compound  symmetry  system  theory  remark  result  measured
Ba3Gd2Al5Sn  P-6m2  -  PBE+U  -  largest spin moment on one atom 7.070 μB  -
hexagonal EuIn2As2  P63/mmc  -  GGA-PBEsol  -  volume 26.9 Å³ per atom  volume 27.42 Å³/atom (90 K, diffraction)
trigonal Na2F  P-3m1  -  PBE+SOC  -  volume 20.0 Å³ per atom  -
trigonal MgSiAs2  P3m1  -  MACE-MPA-0 (machine-learned potential)  -  shear modulus (Hill average) 12.13 GPa; Young's modulus (Hill average) 33.35 GPa; elastic constant C11 51.86 GPa; elastic constant C12 37.91 GPa; elastic constant C13 30.70 GPa; elastic constant C33 109.6 GPa  -
orthorhombic CaTiO3  Amm2  -  WC  -  calculated smallest direct gap 2.927 eV  CaTiO3 (orthorhombic perovskite, Pnma): smallest direct gap 3.5 eV (Gamma-Gamma, approximate)
tetragonal Pb2SnTiO6  P4mm  -  GGA-PBEsol  -  volume 13.2 Å³ per atom  -
Pb4Sn2Sb2O13  Imm2  -  GGA-PBE  -  calculated smallest direct gap 1.755 eV  -
trigonal Zn2NCl  P3m1  (0001) plane strained biaxially by +2%  SevenNet-0+D3(BJ) (machine-learned potential)  without LO-TO splitting  highest zone-center phonon 546 cm⁻¹  -